Calculated properties

[PBEsol, at 300 K with vibrations] marcasite RuP2: atomic volume at 300 K with phonon contributions (PBEsol) = 14.38 Å³/atom; vs lab value: volume 14.42 Å³/atom (diffraction)